Simulation summary

Formula & Space group & System & experiment & Method & Result \\
\hline
MgSnF$_4$ & Pmn2$_1$, no. 31 & - & - & rev-vdW-DF2 & ρ 4.732 g/cm^3; avg. NN distance r$_{NN}$ 2.098 Å; a-axis length 3.754 Å; lattice constant b 6.058 Å; lattice constant c 6.760 Å; Sn-site bond length averaged over the 4 nearest neighbours 2.357 Å \\
SnSi$_2$C$_3$ & P3m1, no. 156 & - & - & DFT (PBEsol) & ρ 4.805 g/cm^3; avg. NN distance r$_{NN}$ 1.918 Å; a-axis length 3.244 Å; lattice constant c 7.997 Å; Sn-site bond length averaged over the 4 nearest neighbours 2.100 Å \\
Sr$_2$Mn$_2$ZnPb$_3$ & I4mm, no. 107 & - & - & DFT (PBEsol) & ρ 7.357 g/cm^3; avg. NN distance r$_{NN}$ 2.902 Å; a-axis length 4.403 Å; lattice constant c 22.64 Å; first-shell ⟨d⟩ at the Pb site 3.255 Å \\
Cd2HgZnS4 & Cm & - & - & DFT (PBEsol) & ρ 5.873 g/cm^3; avg. NN distance r$_{NN}$ 2.419 Å; a-axis length 25.76 Å; lattice constant b 3.814 Å; lattice constant c 7.126 Å; angle β between the conventional lattice vectors a and c 90.21 degrees \\
Zn$_3$BiPAs$_2$ & P$\bar{6}$m2, no. 187 & - & - & DFT (PBEsol) & ρ 5.294 g/cm^3; avg. NN distance r$_{NN}$ 2.448 Å; a-axis length 4.510 Å; lattice constant c 10.43 Å; first-shell ⟨d⟩ at the Zn site 2.547 Å \\
SrNbO$_3$ & Imma, no. 74 & - & - & DFT (PBEsol) & ρ 5.877 g/cm^3; avg. NN distance r$_{NN}$ 2.137 Å; a-axis length 5.668 Å; lattice constant b 8.003 Å; lattice constant c 5.693 Å; Nb-site bond length averaged over the 6 nearest neighbours 2.015 Å \\
InGa$_5$As$_5$Sb & P3m1, no. 156 & - & - & DFT-LDA & ρ 5.548 g/cm^3; avg. NN distance r$_{NN}$ 2.463 Å; a-axis length 4.058 Å; lattice constant c 20.14 Å; As-site bond length averaged over the 4 nearest neighbours 2.483 Å \\
bcc lithium & - & started as I-43d & density = 0.534 g/cm³ (at STP), a = 3.5 Å (bcc, 298 K) & DFT (PBEsol) & ρ 0.567 g/cm^3; avg. NN distance r$_{NN}$ 2.978 Å; a-axis length 3.439 Å; closest interatomic contact involving lithium 2.978 Å \\
HfNbVWO$_8$ & Pmmm, no. 47 & - & - & DFT (PBEsol) & ρ 7.716 g/cm^3; avg. NN distance r$_{NN}$ 1.986 Å; a-axis length 2.985 Å; lattice constant b 6.750 Å; lattice constant c 6.774 Å; W-site bond length averaged over the 6 nearest neighbours 1.970 Å \\
CsBe$_2$BO$_3$F$_2$ & R32, no. 155 & - & a = 4.439, c = 21.125 Å (single crystal) & DFT (PBE) & ρ 3.226 g/cm^3; avg. NN distance r$_{NN}$ 1.640 Å; a-axis length 4.493 Å; lattice constant c 21.88 Å; Cs-site bond length averaged over the 6 nearest neighbours 3.013 Å \\
HfMo$_2$Nb$_2$N$_5$ & I4mm, no. 107 & - & - & DFT (PBEsol) & ρ 9.907 g/cm^3; avg. NN distance r$_{NN}$ 2.157 Å; a-axis length 3.072 Å; lattice constant c 22.24 Å; Mo-site bond length averaged over the 6 nearest neighbours 2.211 Å \\
Ga$_2$Se$_2$Te & R3m, no. 160 & - & - & rev-vdW-DF2 & ρ 5.944 g/cm^3; avg. NN distance r$_{NN}$ 2.644 Å; a-axis length 3.783 Å; lattice constant c 28.73 Å; Ga-site bond length averaged over the 6 nearest neighbours 2.710 Å \\
InSbSe2 & I4/mcm & - & - & DFT-LDA & ρ 6.586 g/cm^3; avg. NN distance r$_{NN}$ 2.890 Å; a-axis length 7.404 Å; lattice constant c 7.258 Å; Sb-site bond length averaged over the 4 nearest neighbours 2.778 Å \\
Hf5TaC4 & P3m1 & - & - & DFT (PBE) & ρ 12.44 g/cm^3; avg. NN distance r$_{NN}$ 2.230 Å; a-axis length 3.267 Å; lattice constant c 16.19 Å; first-shell ⟨d⟩ at the Hf site 2.290 Å \\
Sr$_2$Co$_2$O$_5$ & P4/mmm, no. 123 & spins alternating (100) planes & - & DFT (PBE) & ρ 5.416 g/cm^3; avg. NN distance r$_{NN}$ 2.016 Å \\
Sc$_2$AlBN$_4$ & Cm, no. 8 & - & - & DFT (PBE) & ρ 3.344 g/cm^3; avg. NN distance r$_{NN}$ 1.766 Å; a-axis length 10.83 Å; lattice constant b 3.264 Å; lattice constant c 6.044 Å; angle β between the conventional lattice vectors a and c 121.3 degrees \\
TaVSe5 & I4mm & - & - & DFT (PBEsol) & ρ 4.109 g/cm^3; avg. NN distance r$_{NN}$ 2.333 Å; a-axis length 6.578 Å; lattice constant c 11.71 Å; Se-site bond length averaged over the 2 nearest neighbours 2.387 Å \\
WCoAs & P4/nmm, no. 129 & - & - & DFT-LDA & ρ 13.48 g/cm^3; avg. NN distance r$_{NN}$ 2.342 Å; a-axis length 3.596 Å; lattice constant c 6.053 Å; W-site bond length averaged over the 9 nearest neighbours 2.712 Å \\
Nb5SiC6 & P31m & - & - & r2SCAN meta-GGA & ρ 6.169 g/cm^3; avg. NN distance r$_{NN}$ 2.030 Å; a-axis length 6.262 Å; lattice constant c 4.476 Å; Nb-site bond length averaged over the 4 nearest neighbours 2.156 Å \\
W$_2$TeS$_6$O$_3$ & Cmmm, no. 65 & - & - & DFT (PBEsol) & ρ 4.537 g/cm^3; avg. NN distance r$_{NN}$ 2.130 Å; a-axis length 9.196 Å; lattice constant b 15.28 Å; lattice constant c 3.831 Å; Te-site bond length averaged over the 2 nearest neighbours 1.916 Å \\
Al$_4$InN$_5$ & R$\bar{3}$m, no. 166 & - & - & DFT (PBEsol) & ρ 5.324 g/cm^3; avg. NN distance r$_{NN}$ 2.067 Å; a-axis length 2.946 Å; lattice constant c 36.45 Å; Al-site bond length averaged over the 6 nearest neighbours 2.053 Å \\
VSi$_5$C$_5$Sn & Cm, no. 8 & - & - & DFT (PBEsol) & ρ 4.308 g/cm^3; avg. NN distance r$_{NN}$ 1.941 Å; a-axis length 11.86 Å; lattice constant b 3.099 Å; lattice constant c 7.875 Å; angle β between the conventional lattice vectors a and c 99.64 degrees \\
cubic BaZrO3 & Pm-3m & - & density = 6.26 g/cm³ (pycnometry), a = 4.191 Å (diffraction) & DFT (PBEsol) & ρ 6.240 g/cm^3; avg. NN distance r$_{NN}$ 2.269 Å; a-axis length 4.191 Å; Ba-site bond length averaged over the 4 nearest neighbours 2.963 Å \\
ScYAlN3 & P3m1 & - & - & DFT-LDA & ρ 5.102 g/cm^3; avg. NN distance r$_{NN}$ 2.194 Å; a-axis length 3.157 Å; lattice constant c 7.651 Å; Y-site bond length averaged over the 6 nearest neighbours 2.326 Å \\
CaPdBr$_6$ & R$\bar{3}$, no. 148 & - & - & DFT (PBE) & ρ 4.333 g/cm^3; avg. NN distance r$_{NN}$ 2.577 Å; a-axis length 6.695 Å; lattice constant c 18.54 Å; first-shell ⟨d⟩ at the Br site 2.521 Å \\
Sn$_2$TaGeO$_8$ & Pmm2, no. 25 & - & - & DFT (PBEsol) & ρ 7.731 g/cm^3; avg. NN distance r$_{NN}$ 1.989 Å; a-axis length 3.487 Å; lattice constant b 3.544 Å; lattice constant c 10.76 Å; Sn-site bond length averaged over the 4 nearest neighbours 2.032 Å \\
PbSiBi$_2$ & R3m, no. 160 & - & - & DFT-LDA & ρ 9.789 g/cm^3; avg. NN distance r$_{NN}$ 2.936 Å; a-axis length 3.828 Å; lattice constant c 26.20 Å; Si-site bond length averaged over the 6 nearest neighbours 2.855 Å \\
L12 YPd3 & Pm-3m & - & a = 4.076 Å (ordered Cu3Au type) & DFT (PBEsol) & ρ 10.13 g/cm^3; avg. NN distance r$_{NN}$ 2.871 Å; a-axis length 4.060 Å; Pd-site bond length averaged over the 12 nearest neighbours 2.871 Å \\
VSn$_3$S$_7$Se & P3m1, no. 156 & - & - & PBE+D3(BJ) & ρ 4.536 g/cm^3; avg. NN distance r$_{NN}$ 2.535 Å; a-axis length 3.590 Å; lattice constant c 23.30 Å; V-site bond length averaged over the 6 nearest neighbours 2.486 Å \\
AuInGa$_4$Se$_8$ & F$\bar{4}$3m, no. 216 & - & - & DFT (PBEsol) & ρ 6.322 g/cm^3; avg. NN distance r$_{NN}$ 2.563 Å; a-axis length 10.87 Å; Ga-site bond length averaged over the 6 nearest neighbours 2.602 Å \\
MgGeO$_2$ & P4mm, no. 99 & - & - & rev-vdW-DF2 & ρ 3.495 g/cm^3; avg. NN distance r$_{NN}$ 2.037 Å; a-axis length 3.871 Å; lattice constant c 12.27 Å; Ge-site bond length averaged over the 4 nearest neighbours 2.148 Å \\
Co4N & Pm-3m & - & a = 3.738 Å & DFT (PBE) & ρ 8.047 g/cm^3; avg. NN distance r$_{NN}$ 2.015 Å; a-axis length 3.721 Å; first-shell ⟨d⟩ at the Co site 2.375 Å \\